Computed values

Calculations on HfMo3Ti4 [R-3m, #166] with r²SCAN yield a volume of 16.9 Å³ per atom.
Calculations on GaHg2Mg5 [I4/mcm, #140] with r²SCAN yield a width of the hyperbolic range of photon energy of 0.00 eV, a chroma C* of 1, a lightness L* of 93, a redness a* of 0.00, a yellowness b* of 1 and a least plasma energy over polarisations of 5.29 eV.
Calculations on CoN2P [Fdd2, #43] with r²SCAN yield a highest vibration at Γ, without the longitudinal shift of 980 cm⁻¹, a lowest optical vibration of 105 cm⁻¹ and a root-mean-square frequency of the vibrations of 572 cm⁻¹.
Calculations on MoSi4Ti [F222, #22] (spin-orbit: if heavy) with r²SCAN yield a phonon-limited resistivity at 300 K along the best direction in r2SCAN, with any correction for spin-orbit coupling of 22.13 μΩ cm, a ratio of the highest to the lowest resistivity by direction in r2SCAN, with any correction for spin-orbit coupling of 1.26, a phonon-limited resistivity at 77 K by Ziman's formula in r2SCAN, with any correction for spin-orbit coupling of 1.99 μΩ cm, a rise of the phonon-limited resistivity with temperature at 300 K in r2SCAN, with any correction for spin-orbit coupling of 0.415 % per K, a Drude lifetime of the electrons at 300 K in r2SCAN, with any correction for spin-orbit coupling of 18.5 fs and a plasma energy in r2SCAN of 3.22 eV.
With r2SCAN's bands fitted to HSE06's (with spin-orbit coupling), we obtain for SnGeS2 [Cmcm] a band gap of the bands used, in HSE06 with spin-orbit coupling of 1.08 eV.
Calculations on OSeTi (110) [I4/m, #87] with r2SCAN+rVV10 yield a work function of 5.73 eV.
Calculations on silver aluminum sulfide [P3m1, #156] with r2SCAN+rVV10 yield a magnetic moment of 0.00 μB per atom.
Calculations on ordered Zr1.75Ti0.25Ni [Imma, #74] with GGA-PBEsol yield a shear modulus of 22 GPa and a Young's modulus of 62 GPa.
With r2SCAN+rVV10, we obtain for GeHg2Te4 [P2_12_12_1, #19] a formation energy of -0.10 eV per atom.
Calculations on Hf2N3Sc (130) [Immm, #71] with GGA-PBEsol yield a surface energy of 1.67 J/m².
Calculations on AgInS2 [I-42d] (temperature: 300) with Boltzmann equation in PET-MAD, on a structure that the potential relaxed and DFT didn't yield a mean lattice thermal conductivity at 300 K by the Boltzmann equation in a learned potential of 0.55 W/(m K), a lattice thermal conductivity in its best direction at 300 K by the Boltzmann equation in a learned potential of 0.56 W/(m K), a lattice thermal conductivity in its worst direction at 300 K by the Boltzmann equation in a learned potential of 0.54 W/(m K), a ratio of the best direction's lattice thermal conductivity to the worst's at 300 K by the Boltzmann equation in a learned potential of 1.03, a mean lattice thermal conductivity with one isotope of each element at 300 K by the Boltzmann equation in a learned potential of 0.55 W/(m K) and a mean width of the phonons, as a share of their frequency, at 300 K by the Boltzmann equation in a learned potential of 5.60 %.
Calculations on HfLu3N4 [Pm-3m, #221] with r²SCAN yield a bulk modulus of 213 GPa.
With Boltzmann equation in r2SCAN, we obtain for Sr2La2Ge2O9 [P21/c] (temperature: 300) a mean width of the phonons, as a share of their frequency, in r2SCAN at 300 K of 4.9 % and a share of the lattice thermal conductivity that is tunnelling between modes in r2SCAN at 300 K of 30 %.
With Ziman's formula (on r2SCAN's electron-phonon coupling, with PBEsol's spin-orbit correction), we obtain for Al2MoReSi2 [P4mm, #99] (spin-orbit: if heavy) a rise of the phonon-limited resistivity with temperature at 300 K in r2SCAN, with any correction for spin-orbit coupling of 0.384 % per K.
With r2SCAN+U, we obtain for titanium(III) oxide [Fddd, #70] a volume of 11.1 Å³ per atom. As measured, Ti2O3 (R-3c) has a volume of 10.53 Å³/atom (diffraction).
Calculations on CaCo3O12Ti4 [R3, #146] with HSE06, on the structure from r2SCAN+U yield an electronic permittivity of 5.55.
Calculations on BeTe2Zn [P-4m2, #115] (temperature: 300) with Boltzmann equation in PET-MAD, on a structure that the potential relaxed and DFT didn't yield a share of the lattice thermal conductivity that is tunnelling between modes at 300 K by the Boltzmann equation in a learned potential of 0.66 %, a share of the heat-carrying phonons' scattering that is by four-phonon collisions at 300 K by the Boltzmann equation in a learned potential of 10.5 %, a free path beyond which half of the heat is carried at 300 K by the Boltzmann equation in a learned potential of 278.5 nm, a lattice thermal conductivity along a at 300 K by the Boltzmann equation in a learned potential of 21.14 W/(m K), a lattice thermal conductivity along b at 300 K by the Boltzmann equation in a learned potential of 21.14 W/(m K) and a lattice thermal conductivity along c at 300 K by the Boltzmann equation in a learned potential of 12.71 W/(m K).
Calculations on chalcopyrite zinc germanium arsenide with r2SCANh yield a volume of 22.4 Å³ per atom. In experiments on it, the volume is 22.40 Å³/atom (diffraction).
Calculations on GaNaTe2 [Pna2_1, #33] with r²SCAN yield a magnetic moment of 0.00 μB per atom.
Calculations on Br2Ca2Te [R3m, #160] with r2SCAN with the gap of HSE06, with independent particles yield a film's extinction coefficient k at 193 nm of 0.99 and a film's refractive index n at 193 nm of 2.44.
With HSE06, with r2SCAN's spin-orbit correction, we obtain for Ca2GaIn2O8Sc [P2_1/m, #11] (wavelength: 193, thickness: 2000, diameter: 80, bias: 5, gap: HSE06, bands: semilocal) a calculated band gap in the photodiode of 4.36 eV.
Calculations on BaLi3Mg2Sb4Y [P3m1, #156] (temperature: 600, bands: hse06, carriers: electrons, doping: 19) with AMSET without the carriers' screening of phonons (r2SCAN's bands fitted to HSE06's, with spin-orbit coupling) yield a mobility of electrons at 600 K by AMSET of 22 cm²/(V s), a mobility of electrons at 600 K by AMSET along the second-best axis of 32 cm²/(V s), a share of polar phonons in the pure crystal's scattering of electrons at 600 K of 89 %, a rate at which polar phonons scatter electrons in the pure crystal at 600 K of 156.4 per ps, a mobility with 10¹⁹ electrons per cm³ at 600 K by AMSET of 20 cm²/(V s) and a conductivity with 10¹⁹ electrons per cm³ at 600 K by AMSET of 32 S/cm.
Calculations on CaY4Ga3 [I4/mcm] with r²SCAN yield a shear modulus of 38 GPa and a Young's modulus of 94 GPa.
Calculations on CuO4Pd3 [Pmna, #53] (temperature: 300) with Boltzmann equation in PET-OMat, on a structure that the potential relaxed and DFT didn't yield a mean width of the phonons, as a share of their frequency, at 300 K by the Boltzmann equation in a learned potential of 0.72 %, a share of the lattice thermal conductivity that is tunnelling between modes at 300 K by the Boltzmann equation in a learned potential of 0.91 %, a share of the heat-carrying phonons' scattering that is by four-phonon collisions at 300 K by the Boltzmann equation in a learned potential of 8.2 % and a free path beyond which half of the heat is carried at 300 K by the Boltzmann equation in a learned potential of 115.1 nm.
With r²SCAN, we obtain for norbergite-type Al3BO6 a bulk modulus of 230 GPa.
Calculations on AlNSi2Ti2Zr3 [Cmcm, #63] with r²SCAN yield a density of 5.37 g/cm³, a cohesive energy of 5.97 eV/atom and a states at Fermi level of 0.488 per eV per atom.
With r²SCAN, we obtain for Ti3O5 [C2/m] a magnetic moment of 0.25 μB per atom.
Calculations on indium monosulfide [Pnma, #62] with r2SCAN+rVV10 yield a volume of 25.9 Å³ per atom. When InS (Pnnm) is measured, the volume is 23.29 Å³/atom (diffraction).
Calculations on Pd2Pt (103) [Pnma, #62] with r2SCAN+rVV10 yield a surface energy of 2.15 J/m².
With HSE, we obtain for O4PbSr3 [I-43m, #217] a calculated band gap of 2.48 eV.
Calculations on osmium disulfide (101) [Pnnm, #58] with r²SCAN yield an ionization energy of 4.75 eV.
With r²SCAN, we obtain for Lu5RhAu9 [I4mm] a density of 15.59 g/cm³, an energy above competing phases of 33 meV/atom, a cohesive energy of 4.73 eV/atom and a states at Fermi level of 0.39 per eV per atom.